face-centered cubic Ag by MACE-MPA-0 (machine-learned potential) -> cell volume per atom 18.0 Å³ per atom [measured: volume = 17.05 Å³/atom (293 K, diffraction)]
Cd3ZnS2Se2 (R3m, no. 160), -1.5% biaxial strain parallel to (11-20) by PBEsol -> strain perpendicular to the (11-20) plane 1.606 %
PbHgS2 (I4/mcm, no. 140) by PET-OMat-S (machine-learned potential) -> cell volume per atom 23.5 Å³ per atom
ScAlBN3 (P3m1) by MACE-MPA-0 (machine-learned potential) (remark: without LO-TO splitting) -> top zone-centre optical mode 1053 1/cm